First-principles data

r²SCAN predicts that a neutral arsenic-on-antimony antisite defect (As_Sb) (site 3 of 5) in In7As2Sb5 (P1) (42-atom cell, from the pure elements) has a formation energy of -0.23 eV.
HSEsol predicts that the (11-20) surface of PtSrAs (P-6m2) (6.4 Å film) has a calculated bandgap of 0.00 eV. Experimentally, bulk PtSrAs (P63/mmc) has a band gap of 0 eV (a metal, no gap).
GGA-PBEsol gives the (010) surface of La2Ni2Ga (C2/c) (11.0 Å film) a surface energy of 1.23 J m-2.
HISS predicts that a neutral vacancy on the iridium sublattice (V_Ir) in Co3Ir3Ru (P6_3/m) (28-atom cell) has a DOS near EF (about ±0.4 eV) of 0.349 states/eV per atom, a DOS spin polarization near EF of 6.95 % and a largest local spin magnetic moment μ_spin of 2.398 μB.
vdW-DF-cx gives a neutral tellurium-on-selenium antisite defect (Te_Se) (next to 2 Hf and 1 Ta) in TaHfSe2Te2 (P-1) (24-atom cell) a DOS near EF (about ±0.4 eV) of 0.480 states/eV per atom.
rVV10 gives a sheet of CrSCl (P3m1) (3 layers) a largest local spin magnetic moment μ_spin of 2.939 μB, a MAE (positive for easy axis) of 0.020 meV atom⁻¹, a magnetocrystalline anisotropy energy per unit film area (positive for an easy axis) of 0.286 mJ/m² and an orbital contribution to the magnetic moment of the most magnetic element of -0.018 μB.
GGA-PBEsol predicts that a neutral vacancy on the zinc sublattice (V_Zn) (site 2 of 3) in Zn3Cu4Mg (P4/mmm) (32-atom cell) has a DOS near EF (about ±0.4 eV) of 0.268 states/eV per atom.
rev-vdW-DF2 gives a neutral Zr vacancy (next to 4 Ge and 2 Si) in Zr3GeSi (C2/m) (30-atom cell, from the pure elements) (remark: doubtful: it includes the strain energy of another functional's geometry) a formation energy of 3.80 eV.
vdW-DF-cx predicts that the neutral zinc self-interstitial (Zn_i) in Zn10AuPt4 (C2/m) (45-atom cell) has a DOS near EF (about ±0.4 eV) of 0.324 states/eV per atom.
LDA+U gives SrSiV2O8 (P-3) (remark: doubtful) a mh* (harmonic average over directions) of 3.422 m0.
BLYP gives Al2Cu3Ni3 (P3m1) a DOS near EF (about ±0.4 eV) of 0.768 states/eV per atom, a DOS spin polarization near EF of -35.98 % and a largest local spin magnetic moment μ_spin of 0.581 μB.
r2SCAN+D3(BJ) predicts that a neutral vacancy on the oxygen sublattice (v_O) in VRbOBr4 (C2) (28-atom cell) has a mean outward relaxation of the nearest neighbours around the defect of 1.006 angstrom and a greatest distance moved by any host atom of 1.006 angstrom.
r²SCAN gives NiPdPtFe (R3m) a magnetic moment per atom of 1.14 Bohr magnetons per atom.
GGA-PBEsol gives the (010) surface of Ag4SiSe4 (Cm) (8.8 Å film) an EA of 5.13 eV.
BEEF-vdW predicts that Sb2Se2Te (R3m) has a calculated max. energy gap near EF of 0.485 eV and a calculated ε(lowest unoccupied) − ε(highest occupied) of 0.485 eV.
r2SCAN+D3(BJ) predicts that Ge3As2Sb (C2/m) has an atomic volume of 24.8 Å³/atom.
LDA+U predicts that La2MgGeO6 (R-3) has a calculated max. energy gap near EF of 4.357 eV and a calculated ε(lowest unoccupied) − ε(highest occupied) of 4.357 eV.
MGGAC gives a neutral vacancy on the palladium sublattice (V_Pd) (site 2 of 5) in BiZn3Pd12 (P4/mmm) (32-atom cell) a DOS near EF (about ±0.4 eV) of 0.724 states/eV per atom.
r²SCAN predicts that Y substituting for Ca in Ca2Al2O5 (Ima2) (1 in 8) has a calculated max. energy gap near EF of 2.878 eV and a calculated ε(lowest unoccupied) − ε(highest occupied) of 0.875 eV.
HISS predicts that the (110) surface of InZnLaCa (F-43m) (8.0 Å film) (remark: doubtful: it includes the strain energy of another functional's geometry) has a surface energy of 0.80 J m-2.
r²SCAN gives BiNdSbO4I (I4/mmm) a magnetic moment per atom of 0.38 Bohr magnetons per atom.
MACE-MPA-0 (machine-learned potential) predicts that the (11-20) surface of AlSrSiH (P3m1) (4.2 Å film) has a surface energy of 0.91 J m-2.
HISS predicts that the (100) surface of MnFe2Ni (I4/mmm) (3.5 Å film) (remark: doubtful: it includes the strain energy of another functional's geometry) has a surface energy of 0.76 J m-2.
r²SCAN gives the (101) surface of In3Sc2La (P4/mmm) (10.3 Å film) a DOS near EF (about ±0.2 eV) of 0.746 states/eV per atom.
r²SCAN predicts that a (0001) film of Pt2In3 (about 11 Å thick, with Ga for the outermost In) has a DOS near EF (about ±0.2 eV) of 0.297 states/eV per atom.
HSE gives calcium replacing barium (Ca_Ba) (7-fold site) in β-K2SO4-type Ba2SiO4 (1 in 8) (remark: doubtful: it includes the strain energy of another functional's geometry) an energy of substitution of 0.03 eV.
HSEsol predicts that the (110) surface of SnAuCu (F-43m) (10.7 Å film) has a work function of 4.65 eV.
r²SCAN gives cadmium replacing sodium (Cd_Na) in RuNa2F6 (P-31m) (1 in 6) a DOS near EF (about ±0.4 eV) of 0.240 states/eV per atom, a DOS spin polarization near EF of -99.97 %, a total spin magnetic moment of the cell of 5 μB and a largest local spin magnetic moment μ_spin of 1.124 μB.
HSE gives the (100) surface of BaRbBr3 (Pmmn) (7.3 Å film) an IP of 6.21 eV.
r²SCAN predicts that nitrogen replacing oxygen (N_O) (next to 2 Ca and 2 Hf) in perovskite HfCaO3 (1 in 24) has a cell parameter a of 5.732 angstrom, a lattice parameter b of 8.021 angstrom, a unit cell dimension c of 5.554 angstrom, an average distance from the dopant site to its 4 nearest neighbors of 2.299 angstrom and a relative change in volume per atom of 0.594 %.
OFR2 predicts that SnAg3 (Pm-3m) (remark: doubtful) has a DOS near EF (about ±0.4 eV) of 0.286 states/eV per atom.
HSEsol gives the (010) surface of AlLiSe2 (Pna2_1) (16.5 Å film) a calculated direct gap Eg,dir of 3.940 eV. Experimentally, bulk AlLiSe2 (Pna21) has a band gap of 3.6 eV (powder, optical band gap).